DFT results

At the HSE level, HfNiCuIn intermetallic (F-43m, no. 216) (-1% biaxial strain in the (001) plane) (remark: without LO-TO splitting) shows a highest-frequency Γ mode without LO–TO splitting of 183 cm-1. According to LDA, PbCs2Cl2Br2 (I4/mmm, no. 139) has a cell volume per atom of 36.8 Å3/atom. At the r²SCAN level, Lu2Si2Se7 (C2/m, no. 12) shows a calculated bandgap of 0.89 eV. According to vdW-DF-cx, 2H-MoTe2 (P63/mmc, no. 194) (+3.6% shear strain between [11-20] and [0001]) (remark: without LO-TO splitting) has a highest-frequency Γ mode without LO–TO splitting of 292 cm-1. Experimentally, unstrained MoTe2 (P63/mmc) has a highest zone-centre phonon of 290 cm⁻¹ (micro-Raman). According to GGA-PBEsol, magnesium yttrium hafnium oxide (MgY2HfO6) (R3, no. 146) (remark: doubtful: two programs disagree under PBEsol) has a hole effective mass (harmonic mean over directions) of 1.454 m_e. At the WC level, SrPdPt3Ag intermetallic (R3m, no. 160) (remark: doubtful: it includes the strain energy of another functional's geometry) shows an enthalpy of mixing ΔH_mix from the F-43m end members SrPd4Ag and SrPt4Ag of -2.786 meV/atom. According to SevenNet-0 (machine-learned potential), In3GaN2SbAs (Cm) (remark: doubtful: it relaxed to a cell whose proportions differ from the given one's by over 8%) has a Voigt–Reuss–Hill shear modulus of 10.65 GPa, a Hill Young's modulus EH of 29.91 GPa, a maximum zone-centre phonon frequency ω_max of the modelled cell of 403.8 cm-1, an isotropic Poisson ratio (VRH) of 0.404, a longitudinal wave velocity of the polycrystalline aggregate of 3.300 km/s and a polycrystalline shear wave velocity of 1.322 km/s. According to SCAN, potassium scandium bismuth telluride (K2ScBiTe4) (P2/m, no. 10) has a formation energy per atom of -1.03 eV atom⁻¹. At the HSE level, gadolinium vanadium oxide (GdVO4) (P4/nbm, no. 125) (remark: without LO-TO splitting) shows a highest-frequency Γ mode without LO–TO splitting of 850 cm-1. In experiments on GdVO4 (I41/a), the highest zone-centre phonon is 830 cm⁻¹ (Raman). According to MACE-MPA-0 (machine-learned potential), Ca3Al4Zn2 intermetallic (P-62m, no. 189) has a B0 of 49 GPa. According to AM05, CaLaPdZn2 intermetallic (Imm2, no. 44) has a calculated bandgap of 0.00 eV. According to GGA-PBEsol, Zn2ScSbS3O3 (P1, no. 1) has a polycrystalline shear wave velocity of 2.834 km/s and a Debye temperature (elastic) of 379.9 K.